Computed values

## PtAu4Ag [Cmc21]
PBEsol results
lowest optical phonon at the zone centre (negative if imaginary): 35.80 cm⁻¹

## Sr3YZn4 [P4/mmm], neutral Zn vacancy (8-fold site), 32-atom cell
AM05 results
density of states within about 0.4 eV of the Fermi level: 0.685 states/eV per atom

## BaMg2FeH8 [P-3m1], neutral H vacancy (1-fold site), 36-atom cell, from the pure elements
PBEsol results
formation energy: 1.5 eV

## SnPtO4 (010) [Cmmm], 9.9 Å film
PBEsol results
remark: doubtful
work function: 6.0 eV

## Ca2ZnGa7 [P-4m2], Zn_Ga× (site 1 of 5), 30-atom cell
LDA results
density of states within about 0.4 eV of the Fermi level: 0.266 states/eV per atom

## Lu2ZrO5 [Cmcm]
HSE06 results
lattice constant a: 4.062 Å
lattice constant b: 10.96 Å
lattice constant c: 10.77 Å
density: 7.218 g/cm³
mean distance to the nearest neighbour: 2.102 Å
shortest distance between two atoms: 2.016 Å

## NiAgCu4 (10-10) [P-3m1], 6.7 Å film
SevenNet-l3i5 (machine-learned potential) results
surface energy: 1.2 J/m2

## Sr2Pt3ZnGe4 [C222], In substituting for Ge (site 3 of 3), 1 in 12
HSE06 results
remark: doubtful: it includes the strain energy of another functional's geometry
substitution energy: 0.1 eV

## Sc6GaAl [Amm2]
GAM results
density of states within about 0.4 eV of the Fermi level: 1.307 states/eV per atom

## LaRh6Sn4 [P-6m2]
r2SCAN-L results
remark: doubtful: it includes the strain energy of another functional's geometry
formation energy: -0.5 eV/atom

## AgCu8 (10-11) [R-3], 7.6 Å film
r2SCAN results
surface energy: 1.8 J/m2

## ilmenite zinc tin trioxide, Te_Sn, 1 in 8
AM05 results
computed widest gap near the Fermi level: 1.043 eV
computed gap between filled and empty levels: 1.043 eV
measured: undoped ZnSnO3 (R-3): band gap = 3.7 eV (powder, optical absorption)

## MoSn2O6 [P42/mnm], S_O (site 1 of 2), 1 in 24
HSE12s results
computed widest gap near the Fermi level: 1.745 eV
computed gap between filled and empty levels: 1.745 eV
net spin moment of the cell: 8 μB
largest spin moment on one atom: 1.317 μB

## VPd2Cu [Cmmm]
r2SCAN results
volume: 14 Å³/atom

## BaSrSbI [R3m], (11-20) surface, 9.8 Å film
HSE06 results
electron affinity: 2.2 eV

## Pt2Te2Se5S3 [P1]
rVV10 results
longitudinal speed of sound in a polycrystal: 2.909 km/s
transverse speed of sound in a polycrystal: 1.558 km/s
elastic Debye temperature: 179.4 K

## Ge13Si [R3], P_Ge (site 1 of 5), 7.69% P
HSE06 results
computed widest gap near the Fermi level: 0.683 eV
computed gap between filled and empty levels: 0.000 eV

## CdZn2Te3 (010) [Imm2], 19.7 Å film
PBEsol results
computed smallest direct gap: 1.273 eV

## Ti3Ta4NbC4 [P3m1], Sc_Ti (site 1 of 3), 16.7% Sc
r2SCAN results
density of states within about 0.4 eV of the Fermi level: 0.612 states/eV per atom

## Ga2Al3PAs4 [Imm2], V_Ga× (next to 4 As), 30-atom cell, from the pure elements
OFR2 results
remark: doubtful: it includes the strain energy of another functional's geometry
formation energy: 4.0 eV

## Y2Pt4Al3Ge [P-4m2], V_Pt× (site 1 of 3), 30-atom cell, from the pure elements
PBEsol results
formation energy: 2.4 eV

## spinel cadmium indium oxide [Fd-3m], Cu_In, 1 in 8
TASK results
net spin moment of the cell: 2 μB
largest spin moment on one atom: 0.929 μB

## Y3Ag3Al8 [C2/m], Zn substituting for Al (5-fold site), 1 in 16
optB88-vdW results
remark: doubtful: it includes the strain energy of another functional's geometry
substitution energy: -0.1 eV

## CaMgCu [P4/nmm]
r2SCAN results
formation energy: -0.1 eV/atom